Computed values

Formula & Space group & Theory & Isotropic Eliashberg T_c [K] & measured \\
\hline
KNi₄Be₂As₂ & P4/mmm, #123 & isotropic Eliashberg theory in PBEsol & 0.0 & - \\
Heusler LiRhGa₂ & - & isotropic Eliashberg theory in PBEsol & 3.5 & superconducting temperature = 2.4 K (by heat capacity and magnetic susceptibility, on a polycrystal) \\
CsRhAuAs & P4/nmm, #129 & isotropic Eliashberg theory in PBEsol & 0.0 & - \\
InTaS2 & P-6m2 & isotropic Eliashberg theory in PBEsol & 0.4 & - \\
NaCu2S2 & P-3m1 & isotropic Eliashberg theory in PBEsol & 0.0 & - \\
LuRuCdH₆ & F-43m, #216 & isotropic Eliashberg theory in PBEsol & 96.8 & - \\
LiFeP & P4/nmm, #129 & isotropic Eliashberg theory in PBEsol & 0.0 & superconducting temperature = 4.9 K (at the transition's onset, by radio-frequency susceptibility, on a single crystal) \\
Pb₃TaS₂ & P-6m2, #187 & isotropic Eliashberg theory in PBEsol & 6.0 & - \\
NiAs-type TiSb & P6₃/mmc, #194 & isotropic Eliashberg theory in PBEsol & 0.0 & - \\
NbO & Pm-3m, #221 & isotropic Eliashberg theory in PBEsol & 1.4 & superconducting temperature = 1.25 K (NaCl type with ordered vacancies, broad transition) \\
MgNi3B2 & P6222 & isotropic Eliashberg theory in PBEsol & 0.0 & - \\